## AgCuGa2Se4 (space group I-4)
RPBE results
computed smallest direct gap: 0.235 eV

## ordered Ge0.9Si0.1 (space group I-4m2), shear strain of +2.4% between the [001] and [100] directions
GFN1-xTB (tight binding) results
lowest optical phonon at the zone centre (negative if imaginary): 49.98 cm⁻¹

## AsGeMgN (space group P3m1)
MACE-MPA-0 (machine-learned potential) results
formation energy: -0.4 eV/atom

## NbTe8W3 (space group Pm)
r²SCAN+D3(BJ) results
formation energy: -0.2 eV/atom

## high quartz (silicon dioxide)
DFT (PBE) results
volume: 14 Å³/atom
expt.: volume = 13.23 Å³/atom (diffraction)

## BST50 (BaSrTi2O6) (space group P4/mmm), biaxial ε∥ = -1%, (110) plane
r2SCAN meta-GGA results
volume: 12 Å³/atom

## LiMoO8P2 (space group P21/c)
CHGNet 0.3.0+D3(BJ) (machine-learned potential) results
volume: 12 Å³/atom

## AgIn (space group P-6m2)
r2SCAN meta-GGA results
volume: 21 Å³/atom

## NaO3Ti2 (space group P-3m1), -3.6% axial strain in the [11-20] direction
DFT (PBE) results
volume: 10 Å³/atom

## ScNbNi2 (space group Pm), -1.2% uniaxial strain along [100]
DFT (PBEsol) results
lattice constant a: 2.954 Å
lattice constant b: 4.124 Å
lattice constant c: 5.035 Å
density: 7.221 g/cm³
mean distance to the nearest neighbour: 2.593 Å
shortest distance from Sc to its first shell of neighbours: 2.601 Å

## SRO (SrRuO3) (space group I4/mcm), +2% axial strain in the [110] direction
DFT-LDA results
net magnetic moment: 0.3 μB/atom
expt.: unstrained SrRuO3 (orthorhombic perovskite, Pnma): saturation moment per atom = 0.32 μB (single crystal, magnetization)

## InLiMg6O8 (space group P4/mmm)
DFT (PBE) results
lowest optical phonon at the zone centre (negative if imaginary): 142.0 cm⁻¹

## Al3As2GaSb2 (space group Cmm2), biaxially strained by +3.6% in the (001) plane, cell otherwise fixed
DFT (PBEsol) results
remark: doubtful: the gap is so narrow that the bands may be inverted
hole mass (harmonic mean over directions): 0.070 m_e

## Mg3SeTe2 (space group Imm2), biaxial ε∥ = +1.5%, (010) plane
r2SCAN meta-GGA results
lattice constant a: 4.513 Å
lattice constant b: 13.19 Å
lattice constant c: 6.361 Å
density: 3.572 g/cm³
mean distance to the nearest neighbour: 2.669 Å
shortest distance from Te to its first shell of neighbours: 2.800 Å

## NiAs-type chromium antimonide, -1% axial strain in the [11-20] direction
r2SCAN meta-GGA results
net magnetic moment: 1.5 μB/atom

## Mo3Sb2 (space group R-3m)
r2SCAN meta-GGA results
remark: doubtful
lattice constant c: 20.23 Å